Computed values

With rSCAN, we obtain for CaY2SnO (space group P4/mmm) a formation energy of -1.64 eV/atom.
With r2SCAN+SOC, we obtain for Zr3In2Zn (space group P4/mmm) a density of states within about 0.2 eV of the Fermi level of 0.637 states/eV per atom.
With r2SCAN, we obtain for S$_2$SeY$_2$ (space group Immm, No. 71) ([010]–[100] shear strain: +6.75%) an energy relative to the unstrained cell of 11.36 meV/atom and a shear stress of 1.952 GPa.
Calculations on AlIrO$_4$ (space group I4$_1$md, No. 109) with SevenNet-l3i5 (machine-learned potential) yield an elastic constant C44 of 119.0 GPa, a Poisson's ratio (Hill average) of 0.310, a longitudinal speed of sound in a polycrystal of 7.014 km/s, a transverse speed of sound in a polycrystal of 3.681 km/s and an elastic Debye temperature of 566.8 K.
With MACE-MPA-0 (machine-learned potential), we obtain for BiMgO$_3$ (space group R$\bar{3}$, No. 148) an elastic constant C44 of 57.52 GPa, a Poisson's ratio (Hill average) of 0.293, a longitudinal speed of sound in a polycrystal of 5.563 km/s, a transverse speed of sound in a polycrystal of 3.012 km/s and an elastic Debye temperature of 415.9 K.
With PET-MAD-S 1.6 (machine-learned potential), we obtain for Ta3Mo5 (space group P4mm) a bulk modulus of 176 GPa.
With HSE06, we obtain for AuTa (space group P4/nmm, No. 129) (4:4 superlattice) a density of states within about 0.4 eV of the Fermi level of 0.451 states/eV per atom.
Calculations on AlCu$_2$O$_4$Sc (space group R$\bar{3}$m, No. 166) (2:2 superlattice) with PET-MAD-S 1.6 (machine-learned potential) yield a mean lattice thermal conductivity at 300 K of 16.54 W/(m K), a lattice thermal conductivity across the c axis at 300 K of 13.61 W/(m K), a lattice thermal conductivity along the c axis at 300 K of 22.40 W/(m K) and a mean lattice thermal conductivity at 300 K with a single isotope of each element of 16.73 W/(m K).
Calculations on MgS$_2$Sc$_2$SeTe (space group P1, No. 1) with PBEsol yield a formation energy of -1.31 eV/atom.
Calculations on CuNa$_2$PS$_4$ (space group I$\bar{4}$2m, No. 121) with HSEsol yield a calculated smallest direct gap of 2.589 eV and a hole mass (harmonic mean over directions) of 1.190 m_e.
Calculations on Al5P2As3 (space group I-4m2) (at 3 GPa) with WC yield a volume of 21.1 Å³/atom.
With HISS, we obtain for Ba2OsBiO6 (space group R-3) (at 6 GPa) (remark: not the ground state) a net magnetic moment of 0.30 μB/atom.
With SCAN+rVV10, we obtain for Hf$_2$SSe$_2$Te (space group P3m1, No. 156) a density of states within about 0.2 eV of the Fermi level of 0.197 states/eV per atom.
With SG4, we obtain for In4SiO8 (space group C2/m) a calculated smallest direct gap of 1.474 eV.
Calculations on NTi$_2$Zn MAX phase with LDA (remark: without LO-TO splitting) yield a highest zone-center phonon frequency of 656 cm-1.
With PBEsol, we obtain for K2SrCd2S4 (space group C2/m) an elastic Debye temperature of 206.0 K.
Calculations on AlAs$_3$Ga$_2$ (space group I$\bar{4}$m2, No. 119) (under biaxial strain of +2% in the (001) plane, other dimensions fixed) with GLLB-SC yield a calculated band gap of 1.17 eV.
Calculations on Al$_3$Co$_2$Mn (space group Cmmm, No. 65) with PBEsol+SOC (remark: not the ground state) yield a net magnetic moment of 0.00 μB/atom.
Calculations on AlPtTa (space group F$\bar{4}$3m, No. 216) with LDA (remark: without LO-TO splitting) yield a highest zone-center phonon frequency of 295 cm-1.
Calculations on BaSeBr (space group Immm) (on the lattice of BaSeI) with HSE06 yield a calculated smallest direct gap of 3.038 eV.
Calculations on BiCsS$_2$ (space group R3m, No. 160) with r2SCAN yield a hole mass (harmonic mean over directions) of 1.635 m_e.
Calculations on AlGaInSb$_3$ (space group Cc, No. 9) with HSE06 yield a density of 5.155 g/cm³, a mean distance to the nearest neighbour of 2.688 Å, a lattice constant a of 7.691 Å, a lattice constant b of 13.33 Å, a lattice constant c of 7.689 Å and a β of the conventional cell of 109.5 °.
Calculations on wurtzite InP (space group P63mc) (+0.5% uniaxial strain along [1-100]) with Vashishta (force field) yield an energy relative to the unstrained cell of 0.163 meV/atom and a uniaxial stress, positive in tension of 0.407 GPa.
With optPBE-vdW, we obtain for Ge$_3$Nb$_2$ (space group I4/mmm, No. 139) a volume of 16.9 Å³/atom.
Calculations on Au$_2$Nb (space group I4/mmm, No. 139) with HSE06 yield a lowest optical phonon at the zone centre (negative if imaginary) of 81.90 cm⁻¹.
Calculations on BN$_6$Sc$_5$ (space group P2/m, No. 10) with HSE06 yield a calculated smallest direct gap of 1.165 eV and a hole mass (harmonic mean over directions) of 0.382 m_e.
With r2SCAN, we obtain for Sc2CrS4 (space group C2/m) a mean distance from the Cr site to its 6 nearest neighbours of 2.551 Å.
Calculations on Cd$_5$S$_2$Se$_3$ (space group R$\bar{3}$m, No. 166) with BLYP yield a density of states within about 0.2 eV of the Fermi level of 0.214 states/eV per atom.
With HSE06, we obtain for AgLiSe$_3$SiTeZn (space group P1, No. 1) a calculated band gap of 1.75 eV.
With r2SCAN0+SOC, we obtain for Ca3BSbO3 (space group P63/mmc) a calculated band gap of 3.61 eV.
When Mo2N (phase not stated) is measured, the band gap is 0 eV (a metal, no gap). With vdW-DF3-opt1, we obtain for Mo$_2$N (space group R$\bar{3}$m, No. 166) a calculated band gap of 0.00 eV.
Experiment gives unstrained MgTe (P63mc) a volume of 33.00 Å³/atom (diffraction). With LAK, we obtain for wurtzite MgTe (space group P6$_3$mc, No. 186) (+1.5% isotropic strain within the (0001) plane) a volume of 35.3 Å³/atom.